Computed values

At the r2SCAN+rVV10 level, hexagonal K₅AuAs₂ in P6₃/mmc shows a formation energy of -0.56 eV atom⁻¹.
At the r2SCAN+rVV10 level, BeB2C2 in Pmmn shows a V/N of 7.8 Å^3/atom.
According to the study of doping limits (r2SCAN+rVV10, against HSE06's band edges), cubic Ba₆ZrS₈ in Fm-3m has a CBM energy minus n-type Fermi-level pinning energy of 0.17 eV and a p-type doping limit relative to the valence band maximum of 1.05 eV.
According to r2SCAN+D4, monoclinic HfTa₂Se₆ in C2/m has a bulk modulus of 36 GPa.
At the r2SCAN meta-GGA level, rhombohedral HfNb₂C₂ in R-3m shows a density of 9.58 g cm⁻³, an E_hull (compound itself excluded from the hull) of 8 meV per atom, a cohesive energy of 7.67 eV atom⁻¹ and a D(E_F) of 0.22 per eV per atom.
At the r2SCAN meta-GGA level, Eu3NbO6 in P21/c shows a V/N of 14.3 Å^3/atom.
At the an optimally tuned hybrid (PBE-based) level, orthorhombic AgCdGaTe₃ in C222₁ shows a tuned amount of Fock exchange in the short range of 30.4 % and a quadratic spread of the Wannier function used to tune the functional of 3.16 Å².
At the r2SCAN+rVV10 level, a (111)-oriented tetragonal HgCd₂ surface in I4/mmm shows a surface energy per unit area of 0.69 J m-2.
At the r2SCAN meta-GGA level, tetragonal Mg₂Ir₅GeB₂ in P4/mbm shows a lowest Drude plasma frequency in any crystal direction of 3.12 eV, a highest Drude plasma frequency along any direction of 4.98 eV, an ω_p (E ∥ a) of 3.12 eV, an ω_p (E ∥ b) of 3.12 eV, a Drude plasma frequency for E ∥ c of 4.98 eV and a √⟨v_F²⟩ of 7.79 10⁵ m/s.
According to r2SCAN meta-GGA, tetragonal Cu₂Au₃ in I4/mmm has a density of 15.74 g cm⁻³, an E_hull (compound itself excluded from the hull) of -1 meV per atom, a cohesive energy of 3.66 eV atom⁻¹ and a D(E_F) of 0.28 per eV per atom.
According to r2SCAN meta-GGA, rock-salt AgF in Fm-3m has a formation energy of -1.15 eV atom⁻¹. When AgF (Fm-3m) is measured, the formation enthalpy is -205 kJ/mol (at 298 K, from a thermochemical table).
At the r2SCAN meta-GGA level, a neutral Fe vacancy in Fe3Pt4Ga in P4/mmm shows a change in net spin moment caused by a single vacancy of -3.06 Bohr magnetons.